With HSE06, we obtain for the (101̄1) face of Au₄Zn (R3̄m, #166) (7.5 Å thick layer) (remark: doubtful: it includes the strain energy of another functional's geometry) a surface energy γ of 0.87 J/m2.

Calculations on a substitutional I impurity at the Se site (I(Se)) in Hg₄SeTe₃ (P4̄m2, #115) (1 of 4 replaced) with r²SCAN yield a unit cell dimension a of 4.671 Å, a lattice parameter c of 12.85 Å, a doped-site bond distance d_avg, averaged over the 4 nearest neighbours of 3.188 Å and an atomic volume change ΔΩ/Ω0 of 2.685 %.

With GGA-PBEsol, we obtain for Na₄SiCN₄ (C2/m, #12) an electron effective mass of 0.57 m₀.

With LDA, we obtain for the (101̄1) face of VCu₂ (P6/mmm, #191) (10.0 Å thick layer) a N(E) within ~0.2 eV of EF of 0.575 states/eV per atom.

With r²SCAN, we obtain for the (110) face of Hf₃Cu (P4/mmm, #123) (4.4 Å thick layer) an electron work function of 4.01 eV.

Calculations on a neutral N vacancy (site 1 of 6) in Hf3Zr4CN6 (P1) (28-atom cell, from the pure elements) with GGA-PBEsol yield an E_f of 3.37 eV.

Calculations on the (001) face of ZrFe₄Si₂ (P4₂/mnm, #136) (5.5 Å thick layer) with r²SCAN yield an electron work function of 4.47 eV.

With HSE06, we obtain for Ag₂GeSSe₂ (Cmc2₁, #36) a unit cell dimension a of 12.46 Å, a cell parameter along the b axis of 7.251 Å, a lattice parameter c of 6.581 Å, a calculated density of 5.345 g/cm³, a mean NN distance of 2.400 Å and a shortest interatomic distance of 2.296 Å.

With HSE06, we obtain for a substitutional Cd impurity at the Zn site (Cd(Zn)) in RbZn₂BO₃Cl₂ (R32, #155) (doped with 7.14% cadmium) a computed largest energy gap near the Fermi level of 5.370 eV and a computed occupied-unoccupied gap of 5.370 eV. When undoped RbZn2BO3Cl2 (R32) is measured, the optical gap is 6.26 eV (UV absorption).

Calculations on Ca4AuAgN2 (Amm2) with SevenNet-l3i5+D3(BJ) (machine-learned potential) yield a formation energy from the elements of -0.80 eV per atom.

Calculations on a neutral Cu-on-In antisite (Cu(In)) (site 1 of 3) in Pd₆CuIn₅ (C2/m, #12) (24-atom cell, chemical potentials of the pure elements) with GGA-PBEsol (remark: doubtful) yield an E_f of 0.84 eV.

Calculations on CdHgS₂ (P4̄m2, #115) with LDA (remark: doubtful: it includes the strain energy of another functional's geometry) yield a formation energy from the elements of -0.46 eV per atom.

With LDA, we obtain for the (100) face of ZrCuGa (Pnma, #62) (6.5 Å thick layer) a N(E) within ~0.2 eV of EF of 1.081 states/eV per atom.

With GGA-PBEsol, we obtain for Ag₂GeSiS₄ (Pmn2₁, #31) a V/N of 20.9 Å³/atom.

With HSE06, we obtain for Ba₅Cr₅O₁₄ (P3̄m1, #164) (remark: not the ground state) a computed occupied-unoccupied gap of 1.526 eV and a maximum spin magnetic moment on a single atom of 2.778 μB. When it is measured, the ordered moment is 0.9 μB (5-layer polytype, for Cr, 5 K, neutron powder diffraction).

Calculations on WMoS₃Te (Cm, #8) with HSE06@PBE yield a computed energy band gap of 1.13 eV.

With PET-OMat-S (machine-learned potential), we obtain for a substitutional Cu impurity at the Mn site (Cu(Mn)) in V₂MoMn (P4/mmm, #123) (1 of 8 replaced) a substitution energy E_sub of 0.89 eV.

Calculations on a substitutional Co impurity at the Cd site (Co(Cd)) in chalcopyrite cadmium tin diarsenide (I4̄2d, #122) (1 of 8 replaced) with r2SCAN+rVV10 (remark: doubtful: it includes the strain energy of another functional's geometry) yield a substitution energy E_sub of 1.50 eV.

Calculations on RbKCd₂As₂ (P3̄m1, #164) with HSE06 yield a computed direct band gap of 0.405 eV.

Calculations on a neutral Bi-on-Ag antisite (Bi(Ag)) in AgBiSBr₂ (Cmcm, #63) (30-atom supercell) with r2SCAN+D3(BJ) yield an average displacement of first-nearest-neighbor atoms away from the defect site of 0.189 Å and a maximum host-atom displacement of 0.197 Å.

Calculations on V₈Pd (I4/mmm, #139) with HSE06 yield a formation energy from the elements of -0.13 eV per atom.

With HSE06, we obtain for the (010) surface of Sc2Te3 (C2/m) (12.2 Å film) a mean NN distance of 2.840 Å, a height difference between the highest and lowest nuclei in the film of 10.51 Å and a shortest interatomic distance of 2.772 Å.

Calculations on Cd substituting for Ga in InGa2Al2P5 (I-4m2) (1 in 6) with PET-OMAD-S (machine-learned potential) yield a substitution energy E_sub of 1.23 eV.

With GGA-PBEsol, we obtain for a slab cut parallel to the (001) plane of ScAlN₂ (t_film ≈ 8 Å, surface ∥ parent {100}_cubic, outermost Sc → In) a mean NN distance of 2.041 Å, a thickness between the outermost atoms of 6.395 Å and a shortest interatomic distance between a substituted site and the remainder of the film of 2.169 Å.